First-principles data

Formula; Space group; System; experiment; Functional; Remark; Result
ZrAu; P4/mmm, No. 123; -; -; DFT-PBEsol; -; "resistivity from phonons at 300 K (in the basal plane) 19.84 μΩ cm; resistivity from phonons at 300 K (along c) 22.09 μΩ cm; electron-phonon coupling constant λ 0.865; electrons' mean free path at 300 K 3.395 nm"
Pd5SnSe2; I4/mmm, No. 139; under biaxial strain of -3% in the (001) plane; -; rVV10; -; volume 18.5 Å³ per atom
beta-MoGe2; I4/mmm, No. 139; -3.6% strain along the [100] axis, no transverse cell relaxation; unstrained MoGe2 (phase not stated): band gap 0 eV (metallic, no gap); rSCAN; -; theoretical band gap 0.00 eV
NiSn2; Fm-3m, No. 225; -; -; SevenNet-0 (machine-learned potential); -; energy of formation -0.20 eV per atom
ZnSnO3; Amm2, No. 38; -; ZnSnO3 (R-3): band gap 3.7 eV (powder, optical absorption); DFT (LDA); -; theoretical smallest direct gap 0.370 eV
Ti2Ag5Au; Cmmm, No. 65; -; -; DFT-r2SCAN; -; energy of formation 0.02 eV per atom
BeTe; P42/mnm; -; -; DFT (LDA); -; volume 22.5 Å³ per atom
ordered AlP0.25As0.75; I-42m, No. 121; -; -; DFT-r2SCAN; -; "transverse speed of sound in a polycrystal 3.716 km/s; elastic Debye temperature 437.0 K"
Hf3Bi; Pm-3n, No. 223; at the lattice parameters of Nb3Bi; -; DFT-r2SCAN; -; density of states within about 0.2 eV of the Fermi level 1.024 states/eV per atom
VMnAl2; F-43m; -; -; optB86b-vdW; -; "shear modulus (Hill average) 57.78 GPa; Young's modulus (Hill average) 155.8 GPa; elastic constant C11 215.3 GPa; elastic constant C12 149.8 GPa; elastic constant C44 84.43 GPa"
CsPdO6I; P312; -; -; DFT-HSE06; without LO-TO splitting; top optical phonon 698 cm⁻¹
ZrPd3Au2; Cmmm, No. 65; under biaxial strain of +2% in the (001) plane; -; MACE-MPA-0 (machine-learned potential); -; "energy relative to the unstrained cell 6.591 meV/atom; mean in-plane stress, positive in tension 2.948 GPa"
Pb3GeO8; R-3, No. 148; -; -; HISS+SOC; -; theoretical band gap 1.55 eV
La2AsBi; R-3m; -; -; DFT-HSE06; -; theoretical band gap 0.00 eV
InGaZnO4; R3m; +1% biaxial strain in the (10-10) plane; -; DFT (LDA); -; "energy relative to the unstrained cell 1.702 meV/atom; mean in-plane stress, positive in tension 2.532 GPa"
MAX-phase Zr2InN; -; under biaxial strain of +2% in the (11-20) plane; -; optB86b-vdW; -; density of states within about 0.2 eV of the Fermi level 0.428 states/eV per atom
GaAl5P6; P-4m2, No. 115; under an applied pressure of 3 GPa; -; DFT-r2SCAN; -; theoretical smallest direct gap 1.839 eV
Lu2AsBi; R-3m, No. 166; at the lattice parameters of La2AsBi; -; DFT-HSE06; -; lowest optical phonon at the zone centre (negative if imaginary) 43.71 cm⁻¹
Ag5Al; P-62m, No. 189; -; -; PET-OMat-S (machine-learned potential); -; energy of formation -0.05 eV per atom
In5N2As3; I-4m2, No. 119; -; -; PET-OMat-S (machine-learned potential); -; "elastic constant C44 36.37 GPa; Poisson's ratio (Hill average) 0.312; Vickers hardness (empirical estimate) 4.376 GPa; longitudinal speed of sound in a polycrystal 4.246 km/s; transverse speed of sound in a polycrystal 2.217 km/s; elastic Debye temperature 258.6 K"
Mn6Al2GaSi3; Immm, No. 71; -; -; DFT-HSE06; doubtful: it relaxed to a cell whose proportions differ from the given one's by over 8%; net moment 1.89 μB per atom
SnO2; P42/nmc, No. 137; -; "SnO2 (P42/mnm): refractive index 1.997 (at 589 nm); SnO2 (rutile, P42/mnm): electronic permittivity 4"; DFT-r2SCAN; -; "mean electronic relative permittivity 4.751; long-wavelength refractive index (mean over directions) 2.180"
BaAg2SiSe2Te2; C2, No. 5; -; -; DFT-PBEsol; without LO-TO splitting; top optical phonon 403 cm⁻¹
Ge2C3; C2/m, No. 12; -; -; DFT-HSE06; -; highest zone-centre vibration of the computed cell 961.1 cm⁻¹
ZrOHI; R-3m; at 4 GPa; -; DFT (LDA); -; theoretical smallest direct gap 2.359 eV
Cu2ZnGeTe2S2; Fmm2, No. 42; -; -; DFT-PBEsol; -; "density of states within about 0.4 eV of the Fermi level 0.171 states/eV per atom; highest zone-centre vibration of the computed cell 300.2 cm⁻¹; energy of mixing from Cu2ZnGeTe4 and Cu2ZnGeS4 in the I-42m structure 57.74 meV/atom"
uzonite (As4S5); -; -; -; DFT (LDA); -; theoretical band gap 1.59 eV
Ti2AgCu; P4mm, No. 99; -; -; EAM (force field); "doubtful: it relaxed to a cell whose proportions differ from the given one's by over 8%; without LO-TO splitting"; top optical phonon 264 cm⁻¹
MgTlBiCl6; P312, No. 149; under biaxial strain of -2.4% in the (11-20) plane; -; DFT-HSE06; -; volume 31.3 Å³ per atom
BaGa2SiSe6; P1, No. 1; -; BaGa2SiSe6 (trigonal, R3): density 4.984 g/cm³ (X-ray density); DFT-r2SCAN; -; "lattice constant a 6.471 Å; lattice constant b 6.572 Å; lattice constant c 6.723 Å; density 4.802 g/cm³; mean distance to the nearest neighbour 2.440 Å; mean distance from Ga to its 4 nearest neighbours 2.413 Å"
ZrTi3Au4Al4; C2/m; -; -; DFT-PBEsol; -; "density of states within about 0.4 eV of the Fermi level 0.797 states/eV per atom; shear modulus (Hill average) 58.67 GPa; Young's modulus (Hill average) 154.6 GPa; highest zone-centre vibration of the computed cell 338.3 cm⁻¹; Poisson's ratio (Hill average) 0.317; longitudinal speed of sound in a polycrystal 4.802 km/s"
Ba2SH2; P-3m1, No. 164; -; -; DFT-r2SCAN; -; hole mass (harmonic mean over directions) 0.722 m_e